CsBiF₆ (space group #148)
functional: PBE
remark: doubtful; without LO-TO splitting
top zone-centre optical mode: 510 cm^-1

moissanite-6H (SiC), started as P63mc
functional: PBEsol
volume: 10.4 Å³ per atom
experimental value: volume 10.36 Å³/atom (6-layer polytype, diffraction)

Ta4NbP5 (space group P-6m2)
functional: PBEsol
remark: without LO-TO splitting
top zone-centre optical mode: 409 cm^-1

LaBiAl₂O₆ (space group #121), +1.2% biaxial strain in the (001) plane
functional: MACE-MPA-0 (machine-learned potential)
strain energy Es: 2.679 meV per atom
average in-plane normal stress (+ tensile, − compressive): 3.136 GPa

TaNbS₂Se₂, isolated sheet, +0.8% biaxial strain in its plane
functional: PET-MAD-S 1.6 (machine-learned potential)
strain energy Es: 0.998 meV per atom
avg. in-plane σ2D (tension > 0): 0.585 N/m

IrCo3 (space group R-3m)
functional: PBEsol
remark: doubtful: it includes the strain energy of another functional's geometry
formation energy per atom: 0.11 eV atom⁻¹

Sc2In2GaN5 (space group R3m), +2% uniaxial strain along [0001]
functional: PBEsol
lattice parameter a: 3.176 Å
c-axis length: 39.48 Å
ρ: 6.636 g/cm³
average nearest-neighbor distance: 2.240 Å
shortest In–X distance (X in the first shell): 2.302 Å
largest In–ligand distance in the first coordination shell: 2.327 Å

ReRu (space group #221)
functional: PBE
formation energy per atom: 0.56 eV atom⁻¹

Na2PbGeS4 (space group C2/m)
functional: PBEsol
frequency of the lowest Γ-point optical mode (negative values denote imaginary frequencies): 61.96 cm^-1

ZrVMn (space group Imma), -0.75% uniaxial strain along [010]
functional: PBE
lattice parameter a: 5.069 Å
b lattice parameter: 5.140 Å
c-axis length: 7.086 Å
ρ: 7.092 g/cm³
average nearest-neighbor distance: 2.660 Å
shortest Mn–X distance (X in the first shell): 2.529 Å

ZrNbN2 (space group P-3m1)
functional: PBE
remark: doubtful: it includes the strain energy of another functional's geometry
ΔE relative to the P3m1 configuration: 8.327 meV per atom

SnSi15 (space group Amm2)
functional: PBEsol
ρ: 2.687 g/cm³
average nearest-neighbor distance: 2.367 Å
lattice parameter a: 3.894 Å
b lattice parameter: 7.792 Å
c-axis length: 21.99 Å
Sn-site bond length averaged over the 4 nearest neighbours: 2.531 Å

Y₃InN₄ (space group #15)
functional: HSE06
computed energy band gap: 2.22 eV

Ba₅SnO₆, isolated sheet, on the lattice of Pb5SnO6
functional: r2SCAN
remark: doubtful
valence band maximum below the vacuum level: 1.26 eV

diamond-cubic Si (space group Fd-3m), at 8 GPa
functional: GFN1-xTB (tight binding)
volume: 20.4 Å³ per atom
experimental value: Si (Fd-3m) at ambient pressure: volume 20.02 Å³/atom (diffraction)

WS₂ (space group #194), +3% biaxial strain in the (0001) plane
functional: LDA
computed minimum direct energy gap: 1.445 eV
experimental value: unstrained WS2 (P63/mmc): smallest direct gap 1.98 eV (300 K, A exciton transition energy, exciton binding not added)